Computed values

Compound & Space group & System & experimental value & Method & Remark & Result \\
\hline
CrVB2 & Amm2, orthorhombic & in the TiVB2 lattice & - & DFT-PBEsol & - & D(E) averaged from about 0.2 eV below to about 0.2 eV above E_F 0.621 states/eV per atom; average electron speed at the Fermi level 3.099 10⁵ m/s \\
FeGa2BiO6 & R3, rhombohedral & - & - & MACE-MPA-0 (machine-learned potential) & not the ground state; without LO-TO splitting & top zone-centre optical mode 608 cm^-1 \\
Al5Ni3PtCo & I4mm, tetragonal & +3% biaxial strain parallel to (001) & - & DFT-PBEsol & - & cell volume per atom 12.3 A^3/atom \\
TaNb4MoC3 & Cm & - & - & DFT-PBEsol & - & cell volume per atom 13.5 A^3/atom \\
CoCuRbTe2 & I-4m2, tetragonal & - & - & PBEsol+SOC & - & total magnetic moment per atom 0.48 Bohr magnetons per atom \\
Zn4Cu2La3 & C2/m, monoclinic & applied [100]–[010] shear of +1.2% & - & r²SCAN+D3(BJ)-ATM & - & calculated energy band gap 0.00 eV \\
C4H12Cl6O4Ta2 & P-1, triclinic & - & - & r²SCAN+D3(BJ) & - & cell volume per atom 13.3 A^3/atom \\
LaYO3 & P-6m2 & - & - & DFT-PBEsol & - & effective mass of electrons 0.52 m_e \\
GaRhU & P-62m, hexagonal & - & saturation moment per atom 0.13 μB (Fe2P type, polycrystal, 4.2 K, spontaneous moment) & DFT (LDA) & - & total magnetic moment per atom 0.52 Bohr magnetons per atom \\
ReNbTaZrS8 & Cm, monoclinic & - & - & r²SCAN+D3(BJ) & - & mean distance between the rhenium site and the 6 closest atoms 2.420 Å \\
In & R-3m & - & - & hybrid DFT (HSE06) & - & D(E) averaged from about 0.2 eV below to about 0.2 eV above E_F 0.428 states/eV per atom; average electron speed at the Fermi level 12.55 10⁵ m/s \\
SnHgSTe & I-4m2, tetragonal & - & - & hybrid DFT (HSE06) & - & calculated energy band gap 0.00 eV \\
BiInKCs & R3m, rhombohedral & pressure: 1 GPa & - & LAK & - & orientationally averaged effective hole mass (harmonic average) 0.573 m_e \\
CoTiSi & Pnma, orthorhombic & uniaxial ε_[100] = +2%, ε_⊥ = 0 & - & DFT-PBEsol & - & D(E) averaged from about 0.4 eV below to about 0.4 eV above E_F 0.769 states/eV per atom; strain-induced change in total energy 4.265 meV atom⁻¹; uniaxial stress σ (positive in tension) 5.761 GPa \\
Ba3SSe2 & P-3m1 & -1% biaxial strain in the (11-20) plane & - & PBEsol0 & - & calculated energy band gap 3.40 eV \\
TeS2 & R-3m, rhombohedral & - & - & rev-vdW-DF2 & - & cell volume per atom 24.8 A^3/atom \\
Pt5SSe8Te & P3m1 & - & - & DFT (LDA) & doubtful: it includes the strain energy of another functional's geometry & enthalpy of formation -0.39 eV/atom \\
TiSiC2 & P-4m2, tetragonal & - & - & DFT-PBEsol & - & effective mass of electrons 0.50 m_e \\
C4H8N3O4As & P1, triclinic & pressure: 0.5 GPa & - & DFT (LDA) & doubtful & effective mass of electrons 4.54 m_e \\
K2NiF4-type ZrBa2O4 & - & under uniaxial strain of +3% in the [001] direction & unstrained ZrBa2O4 (I4/mmm): volume 17.16 Å³/atom (diffraction) & PET-MAD-S 1.6 (machine-learned potential) & - & cell volume per atom 17.2 A^3/atom \\
GaAl3P3Sb & R3m & - & - & TPSS & - & orientationally averaged effective hole mass (harmonic average) 0.268 m_e \\
Ca3P2O8 & Cmce, orthorhombic & - & - & DFT-PBEsol & - & orientationally averaged effective hole mass (harmonic average) 2.829 m_e \\
AgCo & P3m1, trigonal & in the CoCu lattice & - & DFT (r2SCAN) & - & D(E) averaged from about 0.2 eV below to about 0.2 eV above E_F 0.359 states/eV per atom; average electron speed at the Fermi level 7.036 10⁵ m/s; DOS spin polarization near E_F -37.79 %; largest on-site spin moment 1.827 μ_B \\
InMn2Ta & P4/mmm, tetragonal & spin-paired calculation & - & DFT (LDA) & - & calculated energy band gap 0.00 eV \\
RhCu2Al3 & P-3m1 & - & - & DFT-PBEsol & - & bulk elastic modulus 160 GPa \\
Ni3Fe8Mn & Pmmm, orthorhombic & in the MnFe8Pd3 lattice & - & DFT-PBEsol & - & bulk elastic modulus 106 GPa \\
C4H12F2CuN20 & P4nc, tetragonal & - & - & r²SCAN+D3(BJ) & - & single-crystal elastic constant C44 17.08 GPa; largest on-site spin moment 0.706 μ_B; ν_VRH 0.253 \\
Bi2Sc2Tl2S & I4/mmm, tetragonal & - & - & r²SCAN+rVV10 & - & D(E) averaged from about 0.2 eV below to about 0.2 eV above E_F 0.184 states/eV per atom \\
SiO2 & P6322 & - & SiO2 (amorphous): electron mass 0.5 m_e (film, tunnelling effective mass, thermally grown thin oxide, Fowler-Nordheim tunnelling) & DFT-PBEsol & - & effective mass of electrons 0.57 m_e \\
Cr2TiW2N5 & P-6m2 & P-6m2 order with 0% unlike pairs & - & DFT-PBEsol & - & crystal density 10.69 g/cm^3; mean distance to the closest neighbouring atom 2.087 Å; a-axis length 2.802 Å; c-axis lattice parameter 26.95 Å \\
Fe3RuTi4 & I4/mmm, tetragonal & I4/mmm ordered phase, 50% dissimilar pairs & - & DFT-PBEsol & - & cell volume per atom 12.8 A^3/atom \\
GaSF & P3m1, trigonal & pressure: 0.5 GPa & - & DFT (LDA) & - & cell volume per atom 17.9 A^3/atom \\